Calculated properties

Cd2Zn3Se2Te3 [R3m, #160] by Stillinger-Weber (force field) → G_VRH 24.67 GPa, VRH Young's modulus 64.36 GPa, second-order elastic constant C11 85.33 GPa, second-order elastic constant C12 37.44 GPa, second-order elastic constant C13 37.29 GPa, second-order elastic constant C33 100.8 GPa
zinc tin arsenide [P3m1, #156] by DFT-PBE (remark: doubtful) → G_VRH 25.58 GPa, VRH Young's modulus 65.55 GPa, second-order elastic constant C11 94.29 GPa, second-order elastic constant C12 40.25 GPa, second-order elastic constant C13 21.02 GPa, second-order elastic constant C33 97.68 GPa [observed: ZnSnAs2 (I-42d): Young's modulus 98 GPa]
HfTaC2 [P4/mmm, #123] by PET-OMAD-S (machine-learned potential) → G_VRH 168.0 GPa, VRH Young's modulus 416.8 GPa, second-order elastic constant C11 476.6 GPa, second-order elastic constant C12 224.4 GPa, second-order elastic constant C13 95.38 GPa, second-order elastic constant C33 624.6 GPa [observed: HfTaC2 (alloy, Fm-3m): Young's modulus 523.8 GPa]
ordered In0.4Ga0.6Sb [Imm2, #44] by MACE-MPA-0 (machine-learned potential) → G_VRH 22.16 GPa, VRH Young's modulus 57.16 GPa, Poisson's ratio (Hill) 0.290, empirical-model Hv 3.346 GPa, longitudinal sound speed in the polycrystalline material 3.723 km/s, v_t (polycrystal) 2.025 km/s
Ta4MoWC2N4 [Cm, #8] by PET-OMat-S (machine-learned potential) → G_VRH 226.1 GPa, VRH Young's modulus 557.7 GPa, highest Γ-point phonon frequency of the simulation cell 678.6 cm^-1, mixing enthalpy with respect to Amm2 Ta2WCN2 and Amm2 Ta2MoCN2 -1.704 meV/atom
YSc2AlN4 [P2/m, #10] by SevenNet-l3i5 (machine-learned potential) → G_VRH 101.0 GPa, VRH Young's modulus 258.8 GPa, highest Γ-point phonon frequency of the simulation cell 683.5 cm^-1, Poisson's ratio (Hill) 0.281, longitudinal sound speed in the polycrystalline material 8.497 km/s, v_t (polycrystal) 4.688 km/s
Hf3Zr3SiC2N3 [Cm, #8] by PET-OMAD-S (machine-learned potential) → G_VRH 118.3 GPa, VRH Young's modulus 297.0 GPa, Poisson's ratio (Hill) 0.256, longitudinal sound speed in the polycrystalline material 6.145 km/s, v_t (polycrystal) 3.522 km/s, θ_D from the mean sound velocity 494.0 K
SrCaIr3O8 [R3m, #160] by SevenNet-0 (machine-learned potential) → G_VRH 26.73 GPa, VRH Young's modulus 73.63 GPa, highest Γ-point phonon frequency of the simulation cell 527.8 cm^-1, mixing enthalpy with respect to R-3m Ca2Ir3O8 and R-3m Sr2Ir3O8 3.304 meV/atom
Ba2Sr2Hf3ZrO12 [P-1, #2] by MACE-MPA-0+D3(BJ) (machine-learned potential) → G_VRH 89.01 GPa, VRH Young's modulus 224.8 GPa, highest Γ-point phonon frequency of the simulation cell 782.3 cm^-1, mixing enthalpy with respect to Cmcm BaSrHf2O6 and Cmcm BaSrZr2O6 0.883 meV/atom, Poisson's ratio (Hill) 0.263, longitudinal sound speed in the polycrystalline material 6.129 km/s
zinc metasilicate [R32, #155] by MACE-MPA-0 (machine-learned potential) → G_VRH 77.64 GPa, VRH Young's modulus 206.8 GPa, second-order elastic constant C11 314.6 GPa, second-order elastic constant C12 191.7 GPa, second-order elastic constant C13 102.6 GPa, second-order elastic constant C33 417.6 GPa
AlGaNP [Pmn21, #31] by DFT-PBEsol (remark: doubtful) → G_VRH 56.61 GPa, VRH Young's modulus 145.7 GPa, Poisson's ratio (Hill) 0.287, empirical-model Hv 8.548 GPa, longitudinal sound speed in the polycrystalline material 6.988 km/s, v_t (polycrystal) 3.818 km/s
HfTiBr5Cl3 [P1] by PET-MAD-S 1.6+D3(BJ) (machine-learned potential) → G_VRH 7.27 GPa, VRH Young's modulus 18.36 GPa, highest Γ-point phonon frequency of the simulation cell 430.0 cm^-1, mixing enthalpy with respect to P2 HfTiCl8 and P2 HfTiBr8 -1.396 meV/atom
zinc-blende cadmium sulphide [F-43m, #216] by PET-OMAD-S+D3(BJ) (machine-learned potential) → G_VRH 15.51 GPa, VRH Young's modulus 43.11 GPa, second-order elastic constant C11 75.86 GPa, second-order elastic constant C12 59.39 GPa, second-order elastic constant C44 23.67 GPa, Poisson's ratio (Hill) 0.389 [observed: CdS (P63mc): Young's modulus 42 GPa; CdS (hexagonal, P63mc): shear modulus 15 GPa (polycrystal, 293 K), Poisson's ratio 0.38 (polycrystal, 293 K)]
AlIn3P2AsSb [Pmm2, #25] by PET-OMat-S (machine-learned potential) → G_VRH 28.60 GPa, VRH Young's modulus 72.71 GPa, highest Γ-point phonon frequency of the simulation cell 371.4 cm^-1, mixing enthalpy with respect to Pmm2 In4P2AsSb and Pmm2 Al4P2AsSb 7.423 meV/atom, Poisson's ratio (Hill) 0.271, empirical-model Hv 4.319 GPa
Ba2SnPbTi4O12 [Amm2, #38] by SevenNet-l3i5 (machine-learned potential) → G_VRH 36.57 GPa, VRH Young's modulus 92.08 GPa, highest Γ-point phonon frequency of the simulation cell 794.1 cm^-1, mixing enthalpy with respect to I4mm BaPbTi2O6 and I4mm BaSnTi2O6 -2.972 meV/atom, Poisson's ratio (Hill) 0.259, longitudinal sound speed in the polycrystalline material 4.511 km/s
RuIr3O8 [Cmmm, #65] by SevenNet-l3i5 (machine-learned potential) → G_VRH 76.44 GPa, VRH Young's modulus 208.5 GPa, Poisson's ratio (Hill) 0.364, longitudinal sound speed in the polycrystalline material 5.927 km/s, v_t (polycrystal) 2.740 km/s, θ_D from the mean sound velocity 413.8 K